{"formula": "CoNi5Zn6(010) surface", "sg": "No. 65", "case": "t_film = 11.6 Å", "xc": "DFT (PBEsol)", "computed band gap [eV]": 0.00}
{"formula": "Hf3Zn2", "sg": "No. 123", "xc": "HSE06 hybrid DFT", "computed band gap [eV]": 0.00}
{"formula": "Nb6NiCu(100) surface", "sg": "No. 139", "case": "t_film = 11.6 Å", "xc": "WC", "computed band gap [eV]": 0.00}
{"formula": "CdZnSSe(110) surface", "sg": "No. 31", "case": "t_film = 14.0 Å", "experimental value": "Cd0.5Zn0.5S0.5Se0.5 (wurtzite, P63mc): band gap 2.43 eV (film, 300 K, optical transmission)", "xc": "HSE06 hybrid DFT", "computed band gap [eV]": 2.47}
{"formula": "Nb3Al2", "sg": "No. 127", "xc": "HSE12s", "computed band gap [eV]": 0.00}
{"formula": "Be4B", "sg": "P4/nmm", "xc": "HISS", "computed band gap [eV]": 0.00}
{"formula": "PbGe2Si5", "sg": "No. 42", "xc": "HSE06 hybrid DFT", "computed band gap [eV]": 0.78}
{"formula": "Pb5Se2Te3", "sg": "R-3m", "case": "(11-20) surface, 8.9 Å film", "xc": "DFT-LDA", "computed band gap [eV]": 0.90}
{"formula": "NiAg8", "sg": "No. 139", "xc": "BEEF-vdW", "computed band gap [eV]": 0.00}
{"formula": "ZrCo4Ge6(001) surface", "sg": "No. 121", "case": "t_film = 8.5 Å", "xc": "N12", "computed band gap [eV]": 0.00}
{"formula": "BaCdO2(001) surface", "sg": "No. 62", "case": "t_film = 17.9 Å", "xc": "HSE06 hybrid DFT", "computed band gap [eV]": 2.54}
{"formula": "Tl2HgGeTe4(100) surface", "sg": "No. 121", "case": "t_film = 12.5 Å", "xc": "HSE06 hybrid DFT", "computed band gap [eV]": 1.13}
{"formula": "CaCu2Al2(100) surface", "sg": "No. 129", "case": "t_film = 6.2 Å", "xc": "DFT (PBEsol)", "computed band gap [eV]": 0.00}
{"formula": "Na2ZrTeO6(11-20) surface", "sg": "No. 148", "case": "t_film = 8.3 Å", "xc": "sX-LDA", "computed band gap [eV]": 3.46}
{"formula": "SnGeSb4Te8", "sg": "No. 6", "case": "free-standing 2D crystal, number of layers: 1", "xc": "DFT-LDA", "remark": "doubtful: the gap is so narrow that the bands may be crossed or inverted", "computed band gap [eV]": 0.11}
{"formula": "TaTi2Ni3Al18", "sg": "C2", "xc": "TM", "computed band gap [eV]": 0.00}
{"formula": "Pd3AuCu(001) surface", "sg": "No. 15", "case": "t_film = 6.7 Å", "xc": "DFT (PBEsol)", "computed band gap [eV]": 0.00}
{"formula": "TiMo11(010) surface", "sg": "No. 65", "case": "t_film = 6.6 Å", "xc": "DFT (PBEsol)", "computed band gap [eV]": 0.00}
{"formula": "cesium tetrabromogallate (CsGaBr4)", "sg": "No. 62", "xc": "GW (G0W0 from r2SCAN)", "computed band gap [eV]": 6.37}
{"formula": "Fr2TaCl6", "sg": "No. 225", "xc": "DFT (PBEsol)", "computed band gap [eV]": 0.00}
{"formula": "Hf5TaFe4", "sg": "No. 123", "xc": "HSE06 hybrid DFT", "computed band gap [eV]": 0.00}
{"formula": "WMoCr", "sg": "No. 156", "xc": "TASK", "computed band gap [eV]": 0.00}
{"formula": "LaBrI2", "sg": "P21/m", "case": "(001) surface, 22.5 Å film", "xc": "HSE06 hybrid DFT", "computed band gap [eV]": 3.60}
{"formula": "Fe7Co2", "sg": "P-3m1", "case": "(0001) surface, 14.6 Å film", "xc": "HSE06 hybrid DFT", "computed band gap [eV]": 0.00}
{"formula": "Hf4In2BN(10-10) surface", "sg": "No. 164", "case": "t_film = 14.4 Å", "xc": "HSE06 hybrid DFT", "computed band gap [eV]": 0.00}
{"formula": "TaW3N4", "sg": "No. 5", "xc": "TM", "computed band gap [eV]": 0.00}
{"formula": "D023 MgAg3(100) surface", "sg": "No. 139", "case": "t_film = 10.2 Å", "xc": "HSE06 hybrid DFT", "computed band gap [eV]": 0.00}
{"formula": "TiPt7(100) surface", "sg": "No. 139", "case": "t_film = 3.9 Å", "xc": "DFT (PBEsol)", "computed band gap [eV]": 0.00}
{"formula": "ordered AlP0.625As0.375", "sg": "No. 6", "xc": "HSE06 hybrid DFT", "computed band gap [eV]": 2.02}
{"formula": "In6GaBi", "sg": "P4/mmm", "xc": "DFT (PBEsol)", "computed band gap [eV]": 0.00}
{"formula": "HfPt3Pd4", "sg": "No. 71", "xc": "HSE06 hybrid DFT", "computed band gap [eV]": 0.00}
{"formula": "Zr2WSi2(100) surface", "sg": "No. 127", "case": "t_film = 13.3 Å", "xc": "HSE06 hybrid DFT", "computed band gap [eV]": 0.00}